We ran rigid-ion Morse (force field) on MgZn3O4 (I-42m) (+0.75% biaxial strain in the (100) plane) and found that its ΔE vs. the undeformed cell is 0.292 meV/atom and its mean in-plane stress (negative in compression) is 0.518 GPa.
When LiAgCl2 (#166) (-1% uniaxial deformation along [0001]) is calculated with PBEsol, the lowest Γ-point phonon frequency excluding acoustic modes (imaginary reported as negative) is 87.18 cm^-1.
When MoK3I6 (#225) is calculated with PBE, the atomic volume is 46.4 A^3/atom.
We ran r2SCAN on nickelous oxide (#131) (-2% uniaxial deformation along [100]) and found that its lowest Γ-point phonon frequency excluding acoustic modes (imaginary reported as negative) is 224.9 cm^-1.
When 2H-tungsten(IV) selenide (-1% isotropic strain within the (0001) plane) is calculated with GFN1-xTB (tight binding), the calculated minimum direct band gap is 2.106 eV. In experiments on WSe2 (P63/mmc), the smallest direct gap is 1.69 eV (as the energy of the A exciton, extrapolated to 0 K, by reflectance contrast spectroscopy, on a flake 20 nm thick).
When InMn2Nd2 (#127) is calculated with PBE, the atomic volume is 23.8 A^3/atom.
When TiScH4 (#166) is calculated with PBEsol, the ΔE_f is -0.66 eV/atom.
We ran PBEsol on diamond-cubic Ge (Fd-3m) and found that its Hill-averaged Poisson ratio is 0.212, its H_V (empirical estimate) is 7.248 GPa, its longitudinal wave velocity of the polycrystalline aggregate is 4.985 km s⁻¹, its S-wave velocity of the polycrystalline material is 3.015 km s⁻¹ and its Debye temperature Θ_D from the average sound velocity is 349.7 K. In the lab, it shows a Poisson's ratio of 0.27 (diamond, 300 K), a microindentation hardness of 7.8 GPa, a longitudinal speed of sound of 5400 m/s (low frequency), a transverse speed of sound of 3.207 km/s (cubic, 0 K) and a Debye temperature of 374 K (pure).
We ran PBE on ordered Ga1.5Al0.5O3 (#8) (-0.8% uniaxial deformation along [010]) and found that its atomic volume is 10.6 A^3/atom.
When h-boron nitride (#194) ([1-100] axis strained by +3.6%, remaining dimensions unchanged) is calculated with GFN1-xTB (tight binding), the ΔE vs. the undeformed cell is 29.38 meV/atom and the σ (uniaxial, tension positive) is 27.52 GPa.
We ran revPBE on half-Heusler lithium zinc phosphide and found that its calculated minimum direct band gap is 1.428 eV.
We ran r2SCAN on BiPtSb (#146) and found that its atomic volume is 24.4 A^3/atom.
We ran PBEsol on GaBiPSb (#25) and found that its lowest Γ-point phonon frequency excluding acoustic modes (imaginary reported as negative) is 42.45 cm^-1.
When a sheet of SnO (+1% biaxial strain in its plane) is calculated with PBEsol (remark: without LO-TO splitting), the top zone-centre optical mode is 514 cm^-1.
We ran PET-OMat-S (machine-learned potential) on Sn2PbBaO6 (#123) (10 GPa) and found that its atomic volume is 13.5 A^3/atom.
When Fe2NF (#166) is calculated with PBE, the net magnetic moment μ is 0.79 μB per atom.
We ran PET-OMat-S (machine-learned potential) on AlGaSe3 (#12) and found that its bulk modulus B_0 is 55 GPa.
When cubic BaTiO3 (Pm-3m) (+1% biaxial strain in the (111) plane) is calculated with PBE, the directionally averaged hole effective mass (harmonic mean) is 1.170 mₑ, the ΔE vs. the undeformed cell is 2.642 meV/atom and the mean in-plane stress (negative in compression) is 3.494 GPa.
We ran PBE on ordered AlAs0.5P0.5 (#11) and found that its directionally averaged hole effective mass (harmonic mean) is 0.263 mₑ.
We ran PET-OMat-S (machine-learned potential) on MoZrN2 (#123) and found that its ΔE_f is -0.96 eV/atom.
When SnCdO2 (#99) (2 GPa) is calculated with PBEsol+D3, the calculated energy band gap is 0.19 eV.
We ran PBE on ordered Sn0.2Si0.8 (#166) and found that its atomic volume is 23.2 A^3/atom.
When Cd3Pd (#221) (-1.5% uniaxial deformation along [001]) is calculated with PBEsol, the electronic DOS in a window of about ±0.2 eV centered on the Fermi energy is 0.305 states/eV per atom, the mean Fermi velocity ⟨v_F⟩ is 11.89 10⁵ m/s, the ΔE vs. the undeformed cell is 0.237 meV/atom and the σ (uniaxial, tension positive) is -0.398 GPa.
When Pb3Ge2Si (#156) is calculated with LDA, the bulk modulus B_0 is 49 GPa.